Formula & Space group & Theory & Remark & Result & experiment \\
\hline
AsNbS₄ & I4̄ & MACE-MPA-0 (machine-learned potential) & without LO-TO splitting & highest-frequency Γ mode without LO–TO splitting 374 cm-1 & - \\
15R-SiC & - & GFN1-xTB (tight binding) & - & cell volume per atom 11.3 Å^3/atom & SiC (P3m1): volume = 10.33 Å³/atom (diffraction) \\